First-principles data

[rev-vdW-DF2] ScInTe3 (Cmc21), -3% uniaxial strain along [100]: volume = 32 Å³/atom
[PET-MAD-S 1.6+D3(BJ) (machine-learned potential)] triclinic C18H14O2S2 (P-1, triclinic), at a pressure of 1 GPa: volume = 10 Å³/atom; vs expt.: C18H14O2S2 (P-1) at ambient pressure: volume 10.94 Å³/atom (293 K, diffraction)
[OFR2] GeTiO3 (P4mm): volume = 12 Å³/atom
[GGA-PBEsol] antiperovskite Sr3GeO (Pnma, orthorhombic), (001)-plane biaxial strain: +0.75%: volume = 25 Å³/atom; vs expt.: unstrained Sr3GeO (Pnma): volume 25.73 Å³/atom (diffraction)
[DFT-LDA] tetragonal CdHgTiSe4 (I-4, tetragonal): volume = 25 Å³/atom
[MACE-MPA-0 (machine-learned potential)] hexagonal Ta2RuAl3 (P63/mmc, hexagonal): volume = 16 Å³/atom
[GGA-PBEsol] rhombohedral KGdTe2 (R-3m, rhombohedral), +0.5% uniaxial deformation along [1-100]: volume = 35 Å³/atom; vs expt.: unstrained KGdTe2 (R-3m): volume 35.66 Å³/atom (diffraction)
[GGA-PBEsol] tetragonal Ti5Mo3 (P4/mmm, tetragonal), -0.75% uniaxial deformation along [001]: volume = 16 Å³/atom
[MACE-MPA-0 (machine-learned potential)] triclinic Mg4CdHgS6 (P1, triclinic): volume = 24 Å³/atom
[PET-OMAD-S (machine-learned potential)] rhombohedral Na2LiWO3F3 (R3, rhombohedral): volume = 13 Å³/atom
[SevenNet-l3i5 (machine-learned potential)] cubic Pd3Mg7 (Im-3m, cubic): volume = 20 Å³/atom
[r2SCAN meta-GGA] tetragonal Hf4AgIn3 (I4/mmm, tetragonal), (100)-plane biaxial strain: +2%: volume = 21 Å³/atom
[r2SCAN meta-GGA] tetragonal TiRh4Al5 (P4/mmm, tetragonal): volume = 14 Å³/atom
[GGA-PBEsol] tetragonal Hf2Rh3 (I4/mmm, tetragonal): volume = 16 Å³/atom
[GGA-PBEsol] trigonal PdAuSb2 (P-3m1, trigonal), at a pressure of 2 GPa: volume = 21 Å³/atom
[GGA-PBEsol] tetragonal yttrium platinum borocarbide (I4/mmm, tetragonal), -1% uniaxial deformation along [001]: volume = 13 Å³/atom